Simulation summary

1. CrMnBa2O6 in Fm-3m, no. 225, under 10 GPa: PBEsol atomic volume 11.1 Å^3/atom
2. Re2Ba6N6O in R-3, no. 148: PET-OMat-S (machine-learned potential) atomic volume 23.0 Å^3/atom
3. Ga3InN2As2 in Cm, no. 8, under 3 GPa: r2SCAN atomic volume 17.2 Å^3/atom
4. Li2Ge2S3 in C2/m, no. 12: MS2 atomic volume 20.2 Å^3/atom
5. C10H8N2 in P2_1/c, no. 14, under 4.5 GPa: BEEF-vdW atomic volume 8.9 Å^3/atom; vs measured: C10H8N2 (P21/c) at ambient pressure: volume = 10.67 Å³/atom (100 K, diffraction)
6. CrCsTe2 in R3m, no. 160, ε_biax = +1% in the (0001) plane: PBEsol atomic volume 31.5 Å^3/atom
7. Ru4RhHf5 in P4/mmm, no. 123: r2SCAN atomic volume 16.8 Å^3/atom
8. SnRb2H5F in I4mm, no. 107, uniaxial strain ∥ [100]: +2.25%: HSE06 atomic volume 18.2 Å^3/atom
9. europium diselenide in Immm, no. 71: MACE-MPA-0 (machine-learned potential) atomic volume 28.1 Å^3/atom
10. Hg4Zn3Se2Te5 in R3m: r2SCAN atomic volume 30.8 Å^3/atom
11. SnPb2TeO4Br2 in Amm2, +1.2% biaxial strain in the (100) plane: r2SCAN+SOC atomic volume 20.7 Å^3/atom
12. TiWMn4 in F-43m: r2SCAN atomic volume 12.2 Å^3/atom
13. NaRb2NF6 in Fm-3m, no. 225: r2SCAN+D3(BJ) atomic volume 13.7 Å^3/atom
14. AlInCaSe4 in I-4, no. 82, ε_biax = -1% in the (100) plane: r2SCAN atomic volume 28.9 Å^3/atom
15. CBr2Se4 in Pna21, -0.75% uniaxial strain along [010]: r2SCAN+D3(BJ) (remark: doubtful: it relaxed to a cell whose proportions differ from the given one's by over 8%) atomic volume 26.8 Å^3/atom; vs measured: unstrained CBr2Se4 (Pna21): volume = 26.82 Å³/atom (diffraction)
16. Ga10RuLa2 in I4/mmm, no. 139: SOGGA atomic volume 18.8 Å^3/atom